V₂AlO₆ (C2/m, monoclinic), on the lattice of V2InO6 by PBEsol -> net spin moment 0.11 μ_B/atom
Ta₅WMn₄ (P4/mmm, tetragonal), at 12 GPa by r2SCAN -> a-axis lattice constant 3.036 Å, unit-cell edge length c 15.28 Å, D_calc 15.42 g/cm3, average nearest-neighbor distance 2.625 Å, minimum distance from Mn to its nearest neighbors 2.613 Å, longest Mn–neighbour distance in the first coordination sphere 2.620 Å
Ru₃Ir₄Co (Amm2, orthorhombic) by r2SCAN -> cell volume per atom 13.6 Å3/atom
orthorhombic-I ZrO₂, +1.6% biaxial strain in the (001) plane by r2SCANh -> computed minimum direct band gap 5.153 eV [experiment: unstrained ZrO2 (monoclinic, P21/c): smallest direct gap = 5.3 eV (electron energy loss spectroscopy)]